Calculations on CdHf23N12 (No. 25) (NM calculation) with r²SCAN yield a volume per atom of 15.4 A^3/atom.
When PtGe2 (Pnnm) is measured, the volume is 17.39 Å³/atom (diffraction). With r²SCAN, we obtain for platinum digermanide (No. 64) a volume per atom of 17.5 A^3/atom.
With r²SCAN, we obtain for Cu2Sb2Sr (No. 129) a volume per atom of 22.4 A^3/atom.
Calculations on C16RhW15 (No. 42) with r²SCAN yield a volume per atom of 10.4 A^3/atom.
Measurements on CsAgO (I4/mmm) find a volume of 26.96 Å³/atom (diffraction). With r²SCAN, we obtain for CsAgO (I4/mmm) a volume per atom of 27.2 A^3/atom.
With r²SCAN+rVV10, we obtain for Cl8In2Mg3 (No. 12) a volume per atom of 26.9 A^3/atom.
With r²SCAN, we obtain for CaRhSr2 (No. 63) a volume per atom of 35.2 A^3/atom.
With r²SCAN, we obtain for BBaGa2Ru2 (No. 123) a volume per atom of 18.1 A^3/atom.
Calculations on Ni3Np2Si5 (No. 72) with r²SCAN yield a volume per atom of 15.2 A^3/atom.
With r²SCANh, we obtain for Ga16O32OsSn7 (No. 8) a volume per atom of 14.6 A^3/atom.
Calculations on CaNbB4 (P6/mmm) with GGA-PBEsol yield a volume per atom of 10.2 A^3/atom.
Experimentally, Ga2Se2Te (I41md) has a volume of 28.26 Å³/atom (diffraction). Calculations on Ga2Se2Te (No. 9) with r²SCAN+rVV10 yield a volume per atom of 26.5 A^3/atom.
With r²SCAN, we obtain for Co4Fe5Ge (No. 12) a volume per atom of 11.5 A^3/atom.
Calculations on BCaIr (No. 12) with r²SCAN yield a volume per atom of 17.0 A^3/atom.
With r²SCAN, we obtain for AgAl2CuTe4 (No. 82) a volume per atom of 29.0 A^3/atom.
Calculations on InS6Sc3 (No. 146) with HSE yield a volume per atom of 21.4 A^3/atom.